FeLa$_{2}$S$_{6}$Ti (space group Fm-3m), pressurized to 3 GPa; PET-OMAD-S (machine-learned potential); cell volume per atom 18 Å³ per atom
CdCl2 (space group R-3m), -0.75% uniaxial strain along [1-100]; PET-OMat-S+D3(BJ) (machine-learned potential); cell volume per atom 25 Å³ per atom [lab value: unstrained CdCl2 (R-3m): volume = 24.94 Å³/atom (diffraction)]